tetragonal Mg2SnSiN4 (I-4, tetragonal), neutral interstitial Sn (Sn_i), 32-atom cell, μi = μi(pure element) by PET-OMat-S+D3(BJ) (machine-learned potential) -> defect formation enthalpy ΔHf 7.50 eV
trigonal Al6AsP5 (P31m, trigonal) by SevenNet-l3i5 (machine-learned potential) -> bulk modulus 83 GPa
monoclinic NbSnS2Se2 (Pm, monoclinic), sheet, 2 ML by rev-vdW-DF2 (remark: doubtful) -> WF 5.56 eV
monoclinic CoNiSi4 (C2/m, monoclinic), (100) facet, 12.3 Å thick by GGA-PBEsol -> WF 4.92 eV
GaAl2As3 (Imm2), (010) surface, 12.1 Å film by HSE06@PBE -> E_vac − E_VBM 5.55 eV
LaBr2Cl (Pm) by GGA-PBEsol -> mean electronic dielectric constant ε∞ 4.422, mean long-wavelength refractive index 2.103
monoclinic TiVSi4 (P2/c, monoclinic), (001) facet, 8.1 Å thick by LDA -> density of states N(E) averaged over approximately EF ± 0.2 eV 0.652 states/eV per atom
Pt2Pd3 (Immm) by MACE-MPA-0 (machine-learned potential) -> lowest zone-centre optic mode frequency (negative when imaginary) 64.28 cm-1
tetragonal CdZnIn4O8 (I-4m2, tetragonal), N atom occupying an O lattice site (NO) (next to 3 In and 1 Zn), sublattice concentration 1/16 by r²SCAN -> total spin magnetic moment of the cell 0.999 μ_B
HgCd2S2Se (P3m1), (11-20) surface, 8.5 Å film by HSE06 -> calculated Eg (direct) 2.031 eV
orthorhombic SiGe (Iba2, orthorhombic), (100) facet, d_slab = 10.2 Å, hydrogen termination by revPBE -> CBM depth below vacuum 3.93 eV
trigonal NbSn2S3Se3 (P3m1, trigonal) by PBE+D3(BJ) -> mean atomic volume 22.3 Å³ per atom
orthorhombic WIrO4 (Cmmm, orthorhombic) by LDA -> mean atomic volume 10.8 Å³ per atom
trigonal Cd2SSe (P3m1, trigonal), I atom occupying a Se lattice site (ISe) (site 2 of 3), doped with 16.7% iodine by r²SCAN (remark: doubtful) -> calculated largest eigenvalue gap in the neighborhood of the Fermi level 0.368 eV
orthorhombic InAl2As3 (Imm2, orthorhombic), (010) facet, 6.2 Å thick by GGA-PBE -> CBM depth below vacuum 4.93 eV
tetragonal Cu4Zn (I4/m, tetragonal), (110) facet, 4.1 Å thick by revPBE -> density of states N(E) averaged over approximately EF ± 0.2 eV 0.309 states/eV per atom
monoclinic TaW7N8 (Pm, monoclinic), neutral N vacancy defect (VN) (site 8 of 8), 32-atom supercell by GGA-PBEsol -> density of states N(E) averaged over approximately EF ± 0.4 eV 0.420 states/eV per atom
TiN, (110) film, ~8 Å thick, outermost Ti replaced by Ta by PBE+rVV10L -> calculated electronic band gap 0.00 eV
orthorhombic Ge2SnSiO8 (Immm, orthorhombic), neutral O vacancy defect (VO) (next to 1 Ge, 1 Si and 1 Sn), 36-atom supercell by PBE+D3 -> calculated largest eigenvalue gap in the neighborhood of the Fermi level 1.691 eV, calculated gap between the highest occupied and lowest unoccupied levels 1.691 eV
monoclinic Sb4S3Te3 (Cm, monoclinic) by rSCAN (remark: doubtful: it includes the strain energy of another functional's geometry) -> formation energy per atom 0.09 eV per atom
tetragonal InGaAl2N4 (I-4, tetragonal), neutral antisite In on the Ga sublattice (InGa), 40-atom cell, μi = μi(pure element) by r²SCAN -> defect formation enthalpy ΔHf 1.21 eV
Mg (R-3m), (0001) surface, 20.8 Å film by GGA-PBE -> calculated electronic band gap 0.00 eV [expt.: bulk Mg (P63/mmc): band gap 0 eV (a metal, no gap)]
SnGeCr2Te6, sheet by GGA-PBE (remark: doubtful) -> CBM depth below vacuum 4.69 eV
trigonal NiCuSb2 (P-3m1, trigonal), (10-10) facet, 10.5 Å thick by GGA-PBEsol -> density of states N(E) averaged over approximately EF ± 0.2 eV 0.476 states/eV per atom